DFT results

PbZnS<sub>2</sub> (P3m1) by HSE06@PBE → calculated band gap 1.50 eV
TiRh (P4/mmm), +2% biaxial strain in the (001) plane by r²SCAN-L → volume 15.0 Å³ per atom; vs expt.: unstrained TiRh (P4/mmm): volume 14.95 Å³/atom (diffraction)
wurtz-kesterite Ag<sub>2</sub>ZnSiS<sub>4</sub> by DFT-HSE06 → electron effective mass 0.23 electron masses
hexagonal Sb2Te (P-3m1) by HSE06+D3(BJ) → volume 29.6 Å³ per atom
CH<sub>7</sub>N<sub>7</sub>O<sub>4</sub> (Pc), -2% biaxial strain parallel to (001) by rVV10 (remark: doubtful) → hole mass (harmonic mean over directions) 3.917 m_e
FrAgCu<sub>2</sub>S<sub>2</sub> (C2/m), C2/m chemical order, 33% hetero-pairs by DFT-HSE06 (remark: doubtful: it includes the strain energy of another functional's geometry) → energy relative to the C2/m order with 67% unlike pairs 5.127 meV/atom
CsHgZnSe2 (Cmme) by r²SCAN+D4 → formation energy -0.70 eV per atom
V<sub>2</sub>O<sub>5</sub> (vanadium(V) oxide) (P-1) by r²SCAN+D3(BJ) → electron effective mass 2.19 electron masses